{"compound": "Ni₅Pd₄Fe₂Mn", "space_group": "Pmm2, orthorhombic", "method": "DFT (r2SCAN)", "magnetic moment [μB per atom]": 1.3}
{"compound": "In₂GeSiO₇", "space_group": "Cm, monoclinic", "method": "DFT-PBEsol", "volume [Å³ per atom]": 12}
{"compound": "AuLi₂KO₂", "space_group": "Imm2, orthorhombic", "method": "vdW-DF-C09", "remark": "doubtful: it relaxed to a cell whose proportions differ from the given one's by over 8%", "volume [Å³ per atom]": 15}
{"compound": "Yb₂SO", "space_group": "P4/mmm, tetragonal", "method": "DFT-PBEsol", "formation energy [eV per atom]": -2.6}
{"compound": "WHfO₅", "space_group": "Pmc2₁, orthorhombic", "method": "SevenNet-0 (machine-learned potential)", "lowest optical phonon at the zone centre (negative if imaginary) [cm⁻¹]": 31.32}
{"compound": "Mo₂Si₅C₇", "space_group": "R3m, rhombohedral", "system": "+1% (0001) biaxial strain", "method": "DFT-PBEsol", "density of states within about 0.4 eV of the Fermi level [states/eV per atom]": 0.265, "energy relative to the unstrained cell [meV/atom]": 3.028, "mean in-plane stress, positive in tension [GPa]": 4.479}
{"compound": "Al₂GaScN₄", "space_group": "P4mm, tetragonal", "system": "under uniaxial strain of -3% in the [100] direction, other dimensions fixed", "method": "DFT-PBE", "mean distance to the nearest neighbour [Å]": 2.019, "shortest distance from Ga to its first shell of neighbours [Å]": 2.051, "longest distance from Ga to its first shell of neighbours [Å]": 2.300}
{"compound": "Ni₃PtFe₈", "space_group": "P3̄m1, trigonal", "method": "AM05", "magnetic moment [μB per atom]": 1.9}
{"compound": "Mo₃WO₈", "space_group": "P6̄m2, hexagonal", "method": "HSE06@PBE", "calculated smallest direct gap [eV]": 2.075}
{"compound": "HfZrMo2C4", "space_group": "C2/m", "system": "-2.4% biaxial strain in the (001) plane, other dimensions held", "method": "DFT-PBEsol", "density of states within about 0.2 eV of the Fermi level [states/eV per atom]": 0.313, "energy relative to the unstrained cell [meV/atom]": 32.31, "mean in-plane stress, positive in tension [GPa]": -20.31}
{"compound": "Ga₃In₄Sb₇", "space_group": "R3m, rhombohedral", "system": "ordered R3m structure with 43% unlike-atom pairs", "method": "DFT-PBEsol", "density [g/cm³]": 5.628, "mean distance to the nearest neighbour [Å]": 2.712, "lattice constant a [Å]": 4.490, "lattice constant c [Å]": 77.10}
{"compound": "Ge₃Sb₄", "space_group": "P6₃/m, hexagonal", "method": "PET-OMat-S (machine-learned potential)", "elastic constant C44 [GPa]": 12.22}
{"compound": "SrGeS3", "space_group": "R3m", "method": "DFT-PBEsol", "remark": "doubtful: the gap is so narrow that the bands may be inverted", "electron effective mass [electron masses]": 0.51}
{"compound": "In₃Ru", "space_group": "P4₂/mnm, tetragonal", "method": "DFT (r2SCAN)", "lattice constant a [Å]": 7.030, "lattice constant c [Å]": 7.307, "density [g/cm³]": 8.195, "mean distance to the nearest neighbour [Å]": 2.672, "shortest distance from In to its first shell of neighbours [Å]": 2.655, "longest distance from In to its first shell of neighbours [Å]": 2.787, "experiment": "a = 7.003, c = 7.247 Å (diffraction)"}
{"compound": "Sn₃C₂Ge", "space_group": "Cm, monoclinic", "method": "PBE+D3", "volume [Å³ per atom]": 20}
{"compound": "TiZrO₄", "space_group": "Cmmm, orthorhombic", "system": "using the GeTiO₄ cell parameters", "method": "PW91", "calculated band gap [eV]": 2.4, "experiment": "unstrained TiZrO4 (alloy, Pbcn): band gap 3.65 eV (diffuse reflectance at room temperature)"}